DFT results

Q: What does vdW-DF3-opt2 give for rutile (TiO<sub>2</sub>)?
A: The volume per atom is 10.4 Å³ per atom.
Measurements on it find a volume of 10.39 Å³/atom (300 K, diffraction).

Task: estimate the r2SCAN meta-GGA result for CuCdSe<sub>2</sub>O<sub>6</sub> (#14).
Answer: volume per atom 14.3 Å³ per atom
When it is measured, the volume is 14.13 Å³/atom (293 K, diffraction).

Q: What does revPBE+D3 give for Cs<sub>3</sub>Sb<sub>2</sub>Br<sub>9</sub> (#164)?
A: The volume per atom is 38.4 Å³ per atom.
Experiment gives it a volume of 37.80 Å³/atom (diffraction).

Task: estimate the DFT (PBE) result for chalcopyrite CuInSe2 (I-42d).
Answer: volume per atom 25.4 Å³ per atom
As measured, it has a volume of 24.26 Å³/atom (diffraction).

Task: estimate the BLYP result for La<sub>5</sub>Si<sub>3</sub> (#140).
Answer: volume per atom 29.9 Å³ per atom
Experimentally, it has a volume of 28.05 Å³/atom (diffraction).

Q: What does vdW-DF3-opt2 give for Ni<sub>2</sub>Ti<sub>4</sub>O (#227)?
A: The volume per atom is 12.7 Å³ per atom.
When it is measured, the volume is 12.98 Å³/atom (diffraction).

Task: estimate the B3LYP result for Na<sub>2</sub>O<sub>2</sub> (#189).
Answer: volume per atom 12.5 Å³ per atom
When it is measured, the volume is 12.40 Å³/atom (diffraction).

Q: What does DFT (PBE) give for PbCsI<sub>2</sub>Br (#62)?
A: The volume per atom is 47.3 Å³ per atom.
As measured, PbCsI2Br (P21/m) has a volume of 48.16 Å³/atom (295 K, diffraction).

Task: estimate the r2SCAN meta-GGA result for CsCl-type CsBr (#221).
Answer: volume per atom 40.6 Å³ per atom

Q: What does r2SCAN meta-GGA give for InBiBa<sub>2</sub>Se<sub>5</sub> (#36)?
A: The volume per atom is 31.3 Å³ per atom.
As measured, InBiBa2Se5 (Cmc21) has a volume of 30.29 Å³/atom (293 K, diffraction).

Task: estimate the r2SCAN+D3 result for FeNdO<sub>3</sub> (#62).
Answer: volume per atom 11.8 Å³ per atom
In the lab, FeNdO3 (Pnma) shows a volume of 11.82 Å³/atom (293 K, diffraction).

Q: What does BLYP give for Hg<sub>3</sub>Se<sub>2</sub>Br<sub>2</sub> (#12) (remark: it relaxed far from the starting structure)?
A: The volume per atom is 36.5 Å³ per atom.
As measured, Hg3Se2Br2 (C2/m) has a volume of 28.79 Å³/atom (diffraction).

Task: estimate the r2SCANh result for Nb<sub>3</sub>CuO<sub>8</sub> (#14).
Answer: volume per atom 11.6 Å³ per atom
Measurements on it find a volume of 11.67 Å³/atom (diffraction).

Task: estimate the DFT (PBE) result for FeTe2O5Br (P21/c).
Answer: volume per atom 17.8 Å³ per atom
Experimentally, FeTe2O5Br (P21/c) has a volume of 16.67 Å³/atom (291 K, diffraction).

Q: What does optB88-vdW give for rock-salt BaSe (Fm-3m)?
A: The volume per atom is 36.3 Å³ per atom.
In the lab, BaSe (Fm-3m) shows a volume of 35.94 Å³/atom (diffraction).

Q: What does DFT-LDA give for orthorhombic RhLaO<sub>3</sub>?
A: The volume per atom is 11.9 Å³ per atom.
In experiments on RhLaO3 (Pnma), the volume is 12.43 Å³/atom (294 K, diffraction).

Task: estimate the LAK result for LaOBr (P4/nmm).
Answer: volume per atom 22.6 Å³ per atom
Measurements on it find a volume of 21.31 Å³/atom (diffraction).

Task: estimate the r2SCAN0 result for half-Heusler SnNiZr.
Answer: volume per atom 18.7 Å³ per atom
Experiment gives SnNiZr (F-43m) a volume of 19.04 Å³/atom (diffraction).

Q: What does optB88-vdW give for PdK<sub>2</sub>Se<sub>10</sub> (#55)?
A: The volume per atom is 29.3 Å³ per atom.

Task: estimate the PET-OMat (a learned potential that was trained on PBE), at its own relaxed structure and not DFT's result for rock-salt VN (Fm-3m).
Answer: volume per atom 8.8 Å³ per atom
Measurements on VN (Fm-3m) find a volume of 8.79 Å³/atom (diffraction).

Task: estimate the DFT (PBEsol) result for 1T-TiS<sub>2</sub> (#164).
Answer: volume per atom 18.3 Å³ per atom
When TiS2 (P-3m1) is measured, the volume is 19.14 Å³/atom (diffraction).

Q: What does PET-OMat (a learned potential that was trained on PBE), at its own relaxed structure and not DFT's give for B1 LiCl?
A: The volume per atom is 17.0 Å³ per atom.
Experiment gives LiCl (Fm-3m) a volume of 17.00 Å³/atom (diffraction).

Task: estimate the HSE06 hybrid DFT result for Li2BeF4 (R-3).
Answer: volume per atom 10.9 Å³ per atom
Measurements on Li2BeF4 (R-3) find a volume of 10.82 Å³/atom (diffraction).

Task: estimate the r2SCAN0 result for InHg<sub>7</sub>S<sub>6</sub>Cl<sub>5</sub> (#2).
Answer: volume per atom 26.0 Å³ per atom
When it is measured, the volume is 25.02 Å³/atom (293 K, diffraction).